Simulation summary

## RuFe₃Ca₂Si₂P₂ in C2, #5
DFT-PBEsol results
volume: 14.7 Å³/atom

## ZrRh3Zn2 in P-3m1
PET-MAD-S 1.6 (machine-learned potential) results
volume: 14.6 Å³/atom

## Sr4Cu4Bi3Sb in Imm2
hybrid DFT (HSE06) results
volume: 27.5 Å³/atom

## intermetallic Pt₂Ni₃Cu₂Al₇ in Amm2, #38
PET-OMat-S (machine-learned potential) results
volume: 13.2 Å³/atom

## InSb3S2Te4 in P1
rVV10 results
volume: 31.5 Å³/atom

## zirconium molybdenum oxide ZrMoO₄ in I4₁/amd, #141
DFT-PBEsol results
volume: 10.3 Å³/atom

## Na2Sb2SeS3 in Pm
PET-OMat-S (machine-learned potential) results
volume: 24.3 Å³/atom

## intermetallic AgPtCu₁₀ in I4/mmm, #139
DFT-PBEsol results
volume: 12.1 Å³/atom

## zirconium silver silicide ZrAg₂Si₂ in Fmmm, #69
optPBE-vdW results
volume: 17.5 Å³/atom

## intermetallic Ba₂Pt₂Ga₃Pb in P1, #1
PET-OMAD-S (machine-learned potential) results
volume: 24.2 Å³/atom

## Nb3Rh in Pm-3n
DFT-PBEsol results
volume: 16.6 Å³/atom
experiment: volume 16.73 Å³/atom (diffraction)

## intermetallic SrPtIn₄ in Cmcm, #63
DFT-PBEsol results
volume: 24.0 Å³/atom

## intermetallic AuAg₃In₈ in Pm-3m, #221
DFT (r2SCAN) results
volume: 23.9 Å³/atom

## Ga₂HgSe₂Te₂ in C2, #5
DFT (r2SCAN) results
volume: 29.5 Å³/atom

## In₆NSbP₂As₂ in Cm, #8
DFT-PBEsol results
volume: 25.7 Å³/atom

## YIn5O9 in Cm
DFT (r2SCAN) results
volume: 12.6 Å³/atom

## Mn₂CaNP in Cmcm, #63
DFT (r2SCAN) results
volume: 13.6 Å³/atom

## intermetallic YNi₄InAl₂ in C2/m, #12
hybrid DFT (HSE06) results
volume: 15.5 Å³/atom

## Pd₂TeSe₆ in P-31m, #162
DFT (r2SCAN) results
remark: doubtful: it relaxed to a cell whose proportions differ from the given one's by over 8%
volume: 22.0 Å³/atom

## ordered Sc₃As₂Te₀.₅S₀.₅ in C2/m, #12
MS1 results
volume: 21.0 Å³/atom

## intermetallic BaYIn₂ in P4/mmm, #123
r2SCAN+SOC results
volume: 32.0 Å³/atom

## indium aluminum gallium selenide InAlGaSe₃ in Cm, #8
rev-vdW-DF2 results
volume: 26.6 Å³/atom

## Pt2Pd6AsP in Cm
DFT (r2SCAN) results
volume: 15.6 Å³/atom

## intermetallic CaSn₂Bi₂ in Cmcm, #63
DFT-PBEsol results
volume: 28.4 Å³/atom

## Sn₄AgAuNiCo in Cm, #8
DFT-PBEsol results
volume: 19.1 Å³/atom

## calcium palladium aluminum silicide CaPdAl₂Si in Fmm2, #42
PET-MAD-S 1.6 (machine-learned potential) results
volume: 18.6 Å³/atom

## rutile SnO2 in P42/mnm
hybrid DFT (HSE06) results
volume: 12.1 Å³/atom
experiment: volume 11.92 Å³/atom (diffraction)

## Ba₂FeNbO₆ (barium ferroniobate) in Fm-3m, #225
DFT (r2SCAN) results
remark: not the ground state
volume: 13.4 Å³/atom

## InAl3SbAs3 in Pmm2
PET-OMat-S (machine-learned potential) results
volume: 26.6 Å³/atom

## KSbF₆ (potassium antimony hexafluoride) in Fm-3m, #225
PBEsol+D3(BJ) results
volume: 22.6 Å³/atom

## ordered In₀.₅Ga₀.₅As in R-3m, #166
PET-MAD-S 1.6 (machine-learned potential) results
volume: 20.9 Å³/atom

## RhZn in Pm-3m
r2SCAN+SOC results
volume: 13.3 Å³/atom